At the B1WC level, Fr2MoAgI6 in #225 shows a largest spin moment on one atom of 2.508 μB. According to HSE, Eu2O2Se in #164 (-3% [11-20] uniaxial strain) has a largest spin moment on one atom of 5.968 μB, an energy relative to the unstrained cell of 7.612 meV/atom and a uniaxial stress, positive in tension of -4.527 GPa. At the GGA-PBEsol level, LiCo2GaO4 in #121 shows a largest spin moment on one atom of 2.147 μB. According to r²SCAN+D3(BJ), CuC4N2H4Cl2 in C2/m (at 6 GPa) has a largest spin moment on one atom of 0.602 μB. According to GGA-PBEsol, Cs2MoBr5 in #123 (remark: not the ground state; doubtful: two programs disagree under PBEsol) has a largest spin moment on one atom of 2.239 μB. According to HSE, MoF5 in C2/c has a largest spin moment on one atom of 0.583 μB. At the PBEsol+SOC level, VSn3 in #139 (remark: doubtful: differences from other cells or methods may come from unequal k-meshes, smearings or other settings) shows a largest spin moment on one atom of 2.503 μB. According to LDA, FeGaO3 in P63/mmc (remark: not the ground state) has a largest spin moment on one atom of 3.859 μB. In experiments on FeGaO3 (Pna21), the ordered moment is 3.9 μB (for Fe, Fe1 site).